Calculated properties

- NaYGa2Br6 [P21/c, #14]: r2SCAN formation energy from the elements -1.43 eV per atom
- Rh5AuBe4 [P4/mmm]: r2SCAN formation energy from the elements -0.46 eV per atom
- La4Pb [I4/m]: r²SCAN+rVV10 formation energy from the elements -0.35 eV per atom
- K2Tc3Se6 [C2/c, #15]: r2SCAN formation energy from the elements -0.89 eV per atom
- Zr2Nb2Pb2C3 [P-3m1, #164], non-spin-polarized: r²SCAN+rVV10 formation energy from the elements -0.62 eV per atom
- AuOF [P21/c]: r²SCAN+D4 formation energy from the elements -0.62 eV per atom
- MoAl6 [Cmcm]: r2SCAN formation energy from the elements -0.11 eV per atom
- cubic perovskite cesium calcium fluoride, non-spin-polarized: r²SCAN+rVV10 formation energy from the elements -3.79 eV per atom
- magnesium metasilicate (MgSiO3) [P-1, #2]: r2SCAN formation energy from the elements -3.03 eV per atom [measured: MgSiO3 (I): formation enthalpy -1548.9 kJ/mol, or -3.2107 eV/atom (298.15 K, HF solution calorimetry)]
- DyFeNiSi2 [I-4m2, #119]: r2SCAN formation energy from the elements -0.72 eV per atom
- NaLiMoO4 [R-3, #148]: r2SCAN formation energy from the elements -2.25 eV per atom
- NpAu2 [P6/mmm, #191]: r2SCAN formation energy from the elements -0.65 eV per atom
- Y3Zr4Pd8 [I4/mmm, #139]: r2SCAN formation energy from the elements -0.77 eV per atom
- RhSnTe2 [R-3m, #166]: r2SCAN formation energy from the elements -0.18 eV per atom
- Ga2Zr2TeSe [P4mm, #99]: r²SCAN+rVV10 formation energy from the elements -0.92 eV per atom
- Cs2Ag2SnS4 [Pccm, #49]: r2SCAN formation energy from the elements -0.80 eV per atom
- K5Na(IO3)6 [P3, #143], non-spin-polarized: r2SCAN formation energy from the elements -1.01 eV per atom
- aluminum monoxycarbide (Al2CO) [P-4m2, #115]: HSE06+D3 formation energy from the elements -1.34 eV per atom
- Hf2PdH2 [I4/mmm, #139]: r2SCAN formation energy from the elements -0.55 eV per atom
- sodium tetrafluoroaluminate (NaAlF4) [C2, #5]: r2SCAN formation energy from the elements -3.58 eV per atom
- KSr5TaO8 [Immm, #71]: PBEsol formation energy from the elements -2.80 eV per atom
- dibarium silicide (Ba2Si) [Pnma, #62]: PBE formation energy from the elements -0.34 eV per atom [measured: formation enthalpy -107 kJ/mol (powder, Knudsen effusion vapour pressures)]
- TbZrSb [I4/mmm]: r²SCAN+rVV10 formation energy from the elements -0.96 eV per atom
- KLiMoO4 [Cc]: r2SCAN formation energy from the elements -2.30 eV per atom
- V-phase Sc2AlSi2: r2SCAN formation energy from the elements -0.74 eV per atom
- Rh8Cu3Sn6 [C2/m], no spin: r2SCAN formation energy from the elements -0.35 eV per atom
- CsSb4O6Cl [P6/mmm, #191]: r²SCAN+rVV10 formation energy from the elements -1.52 eV per atom
- Ba2P7I [P21/m, #11]: r²SCAN+rVV10 formation energy from the elements -0.76 eV per atom
- AgI [Fm-3m]: r²SCAN+rVV10 formation energy from the elements -0.26 eV per atom [measured: AgI (phase not stated): formation enthalpy -62.3 kJ/mol (298 K)]
- YH3 [P63/mmc]: r²SCAN+rVV10 formation energy from the elements -0.73 eV per atom [measured: YH3 (P-3c1): formation enthalpy -64 kcal/mol (298.15 K)]
- Ta2BeB3 [Fmmm, #69]: r2SCAN formation energy from the elements -0.73 eV per atom
- K3Ag3As2 [R-3m, #166]: r²SCAN+rVV10 formation energy from the elements -0.42 eV per atom